Simulation summary

LaNdO₃ (P3m1, no. 156) by DFT (PBE) → heat of formation -3.38 eV atom⁻¹
α-Al, face-centered cubic starting structure by r2SCAN+rVV10 → electronic density of states near the Fermi level (within about 0.2 eV) 0.364 states/eV per atom, Fermi velocity averaged over the Fermi surface 14.93 10⁵ m/s, shear modulus (VRH average) 42.09 GPa, VRH-averaged elastic modulus E 109.9 GPa, elastic modulus C11 142.7 GPa, elastic modulus C12 69.83 GPa [lab value: shear modulus = 25 GPa (approximate), Young's modulus = 69 GPa (bulk), C11 = 105.6 GPa (single crystal, 298 K), C12 = 60.8 GPa (fcc, single crystal)]
MnPS3 (C2/m) by rev-vdW-DF2 (remark: not the ground state) → largest local magnetic moment (spin contribution) 4.228 μ_B [lab value: ordered moment = 4.43 μB (for Mn, by neutron diffraction)]
Ga₅PAs₄ (R3m, no. 160) by GFN1-xTB (tight binding) → bulk modulus B_0 59 GPa